We ran DFT-r2SCAN on ScDySb (P4/nmm) and found that its shear modulus is 47 GPa and its Young's modulus is 117 GPa. When Na2NbO6As (C2/c) is calculated with r2SCANh, the electronic permittivity is 3.08, the lowest optical vibration at Γ is 79 cm⁻¹ and the highest vibration at Γ, with the longitudinal shift is 955 cm⁻¹. We ran strained cells' stresses (r2SCAN+rVV10) on InZn2LiS4 (I-42m) and found that its longitudinal modulus, as AMSET was given it is 94 GPa. When ordered Mg0.8Cd0.2Te (P3m1) is calculated with HSEsol, the electronic permittivity is 5.36, the lowest optical vibration at Γ is 14 cm⁻¹ and the highest vibration at Γ, with the longitudinal shift is 288 cm⁻¹. When scheelite-type MoCaO4 (I41/a) is calculated with DFT-HSE06, the volume is 13.1 Å³/atom. Experimentally, it has a volume of 12.99 Å³/atom (298 K, diffraction). When RhSbSe (P213) is calculated with DFT-HSE06, the complexity factor of the electrons in HSE06 is 2.3, the electron mass in HSE06, in the lightest direction is 1.81 mₑ, the electron mass in HSE06, in the heaviest direction is 1.81 mₑ, the least vertical distance from the electrons' band to the next, near its edge, in HSE06 is 0.00 eV, the assured complexity factor of the electrons in HSE06 is 2.2 and the assured density-of-states mass of the electrons in HSE06 is 3.12 mₑ. We ran DFT-r2SCAN on ScLa3O6 (Ia-3) and found that its computed band gap is 2.91 eV. We ran r2SCAN+rVV10 on IrSbSe4 (P21/c) and found that its formation energy is -0.24 eV/atom. We ran Boltzmann equation in r2SCAN on MgCdO2 (Pna21) (temperature: 300) and found that its mean lattice thermal conductivity at 300 K by the Boltzmann equation in r2SCAN is 11.19 W/(m K), its lattice thermal conductivity in its worst direction at 300 K by the Boltzmann equation in r2SCAN is 10.12 W/(m K), its ratio of the best direction's lattice thermal conductivity to the worst's at 300 K by the Boltzmann equation in r2SCAN is 1.19, its mean width of the phonons, as a share of their frequency, at 300 K by the Boltzmann equation in r2SCAN is 0.99 % and its share of the lattice thermal conductivity that is tunnelling between modes at 300 K by the Boltzmann equation in r2SCAN is 1.57 %. We ran a fit to the RPA's screening (on r2SCAN's bands) on chalcopyrite GaCuTe2 and found that its inverse range of the screening is 1.17 Å⁻¹. We ran r2SCAN, with independent particles on Sn2Pr2Ca (P4/mbm) and found that its film's extinction coefficient k at 193 nm is 2.04, its film's refractive index n at 193 nm is 0.97 and its thickness for an optical density of 3 at 193 nm is 55 nm. We ran r2SCAN+DMFT at 600 K with no U on the anions on Ti2SnN (P63/mmc) and found that its weight of the conductivity under 0.5 eV by DMFT, as a share of the bands' is 94 %, its daylight transmittance of a metal's 10 nm film by DMFT is 29 %, its solar absorptance of a flat surface by DMFT is 41.3 %, its absorption coefficient at 5000 nm by DMFT is 47.0 per μm, its reflectance at 5000 nm by DMFT is 93 % and its paramagnet's gap in DMFT's optics is 0.0 eV. When Cu3Na3P2 (R-3m) is calculated with DFT-r2SCAN, the bulk modulus is 43 GPa. We ran DFT-HSE06 on WMgCa2O6 (P21/c) and found that its computed band gap is 4.94 eV. When InCd2Pd5 (I4/mmm) is calculated with DFT-PBEsol, the resistivity at 300 K is 6.5 μΩ cm. When Y2Pd2Al (C2/c) is calculated with DFT-r2SCAN, the phonon-limited resistivity at 300 K along the best direction in r2SCAN is 36.30 μΩ cm.